Simulation summary

1. akimotoite (magnesium metasilicate) (R$\bar{3}$), at 2.5 GPa: PET-OMat-S (machine-learned potential) V/N 9.0 Å³ per atom; vs observed: MgSiO3 (R-3) at ambient pressure: volume = 8.75 Å³/atom (diffraction)
2. SnGe$_{3}$O$_{8}$ (Pmmm), biaxial ε$_{∥}$ = +3%, (001) plane: GGA-PBE V/N 11.1 Å³ per atom
3. IrCoNi$_{2}$Si$_{4}$ (Pm), biaxial ε$_{∥}$ = -3%, (001) plane: MACE-MPA-0 (machine-learned potential) V/N 12.3 Å³ per atom
4. Ge$_{2}$C (P$\bar{3}$m1): PET-OMAD-S (machine-learned potential) V/N 15.1 Å³ per atom
5. Cd2SSe (R3m): vdW-DF-cx V/N 26.5 Å³ per atom
6. FeB-type titanium monoboride, biaxial ε$_{∥}$ = +0.8%, (001) plane: PET-OMAD-S (machine-learned potential) V/N 10.5 Å³ per atom; vs observed: unstrained TiB (Pnma): volume = 10.67 Å³/atom (diffraction)
7. boron phosphate (P1), biaxial ε$_{∥}$ = -1%, (001) plane: GGA-PBEsol V/N 9.9 Å³ per atom; vs observed: unstrained BPO4 (P3121): volume = 9.48 Å³/atom (diffraction)
8. Zn2WGeO6 (R3): PET-OMAD-S (machine-learned potential) V/N 11.9 Å³ per atom
9. Pt$_{6}$PbSb (P4/mmm), under uniaxial strain of +0.75% in the [110] direction: GGA-PBE V/N 17.3 Å³ per atom
10. W$_{2}$Se$_{3}$Te (Imm2), Imm2 ordering, 29% unlike pairs: rVV10 V/N 22.7 Å³ per atom
11. PtGe$_{4}$ (P4/nbm): MACE-MPA-0 (machine-learned potential) V/N 18.6 Å³ per atom
12. HfSnO$_{2}$Te$_{2}$ (Cmmm), at 16 GPa: GGA-PBEsol V/N 17.8 Å³ per atom
13. Sn$_{2}$HfSiO$_{8}$ (Cmm2): GGA-PBEsol V/N 11.1 Å³ per atom
14. wurtzite MgS (P63mc): r2SCAN meta-GGA V/N 22.6 Å³ per atom; vs observed: MgS (Fm-3m): volume = 17.61 Å³/atom (diffraction)
15. cadmium tetraphosphide (P2$_{1}$/c), under uniaxial strain of +1.5% in the [001] direction: SevenNet-0 (machine-learned potential) V/N 21.0 Å³ per atom; vs observed: unstrained CdP4 (P21/c): volume = 20.67 Å³/atom (diffraction)
16. C36 Laves phase NbCo$_{2}$, at 10 GPa: r2SCAN meta-GGA V/N 11.9 Å³ per atom; vs observed: NbCo2 (Fd-3m) at ambient pressure: volume = 12.95 Å³/atom (diffraction)
17. CuZnAsF (P3m1), at 6 GPa: DFT-LDA V/N 15.0 Å³ per atom
18. vanadium diselenide (P$\bar{3}$m1): DFT-LDA (remark: not the ground state) V/N 18.2 Å³ per atom
19. Li$_{2}$SnWO$_{6}$ (P4/m), at 5 GPa: GGA-PBEsol V/N 10.9 Å³ per atom
20. TiSiC$_{2}$ (P3m1), under uniaxial strain of +0.5% in the [0001] direction: GGA-PBEsol V/N 11.5 Å³ per atom
21. Li2TaNbO6 (R-3), -1% uniaxial strain along [1-100]: PW91 V/N 10.8 Å³ per atom
22. CoZnTe2 (R-3m): MACE-MPA-0 (machine-learned potential) V/N 21.2 Å³ per atom
23. ScAlN$_{2}$ (Pna2$_{1}$): GGA-PBEsol V/N 12.0 Å³ per atom
24. 6H-zinc sulfide: AM05 V/N 19.2 Å³ per atom; vs observed: ZnS (10-layer polytype, P63mc): volume = 19.76 Å³/atom (diffraction)
25. Cu2NiPbS4 (I-4): revTPSS V/N 19.7 Å³ per atom
26. aluminum nitride, under uniaxial strain of +0.75% in the [11$\bar{2}$0] direction: GGA-PBE V/N 10.8 Å³ per atom; vs observed: unstrained AlN (P63mc): volume = 10.43 Å³/atom (diffraction)
27. cuprous oxide (R$\bar{3}$m), under uniaxial strain of -1.2% in the [1$\bar{1}$00] direction: GGA-PBEsol V/N 20.2 Å³ per atom; vs observed: unstrained Cu2O (Pn-3m): volume = 12.97 Å³/atom (diffraction)
28. scandium nitride (P6$_{3}$/mmc): WC V/N 11.5 Å³ per atom; vs observed: ScN (Fm-3m): volume = 10.94 Å³/atom (diffraction)
29. Mg$_{2}$ZnPAs (P3m1): DFT-LDA V/N 18.6 Å³ per atom
30. Pt$_{4}$GeSn (P$\bar{6}$m2): PET-MAD-S 1.6 (machine-learned potential) V/N 16.2 Å³ per atom
31. silica (Pna2$_{1}$), under uniaxial strain of +2.4% in the [001] direction: PET-OMAD-S (machine-learned potential) V/N 15.5 Å³ per atom; vs observed: unstrained SiO2 (P3121): volume = 12.56 Å³/atom (diffraction)
32. Pb$_{3}$SnS$_{4}$ (P4/mmm), biaxial ε$_{∥}$ = +1.6%, (110) plane: DFT-LDA V/N 24.8 Å³ per atom